Computed values

Compound, Symmetry, System, Theory, Remark, Result, measured
POF, "P4₁2₁2, tetragonal", -, HSEsol, -, calculated smallest direct gap 3.689 eV, -
CrCo₇, "P6̄m2, hexagonal", -, DFT-PBEsol, doubtful, volume 10.3 Å³/atom, -
IrSn, "R3̄m, rhombohedral", -, RPA@r2SCAN, -, energy of formation 0.02 eV/atom, -
TiZr₃S₄Se₄, "P3m1, trigonal", -, DFT (LDA), -, density of states within about 0.4 eV of the Fermi level 0.480 states/eV per atom, -
K₃TeF, "Pm3̄m, cubic", -, DFT-r2SCAN, -, lattice constant a 5.256 Å; density 3.018 g/cm³; mean distance to the nearest neighbour 2.846 Å, a = 5.255 Å (powder X-ray diffraction)
TiO₂(B), "C2/m, monoclinic", shear strain of +2.25% between the [001] and [010] directions, DFT-HSE06, -, calculated smallest direct gap 4.646 eV; energy relative to the unstrained cell 1.243 meV/atom; shear stress 1.496 GPa, "unstrained TiO2 (anatase, I41/amd): smallest direct gap = 3.98 eV (experiment quoted from earlier work)"
ScRh₂Ga, "Cmcm, orthorhombic", -, DFT-PBEsol, -, density 8.744 g/cm³; mean distance to the nearest neighbour 2.556 Å; lattice constant a 3.037 Å; lattice constant b 11.03 Å; lattice constant c 7.272 Å; mean distance from the Rh site to its 9 nearest neighbours 2.737 Å, -
TaCoSn, "P6̄2m, hexagonal", -, OFR2, doubtful: it includes the strain energy of another functional's geometry, energy of formation -0.02 eV/atom, -
Y₃TaO₇, "Cmcm, orthorhombic", shear strain of +2.25% between the [001] and [100] directions, DFT-HSE06, -, calculated band gap 5.11 eV, -
Mg₂Cd₃ZnO₆, "P2/m, monoclinic", [010] axis strained uniaxially by -0.5%, DFT-PBEsol, -, "energy relative to the unstrained cell 0.173 meV/atom; uniaxial stress, positive in tension -0.827 GPa", -
KHgH₃, "Pm3̄m, cubic", -, DFT (LDA), -, volume 12.6 Å³/atom, -
In₂AlTe₄, "I4̄, tetragonal", -, DFT-PBEsol, -, volume 34.6 Å³/atom, -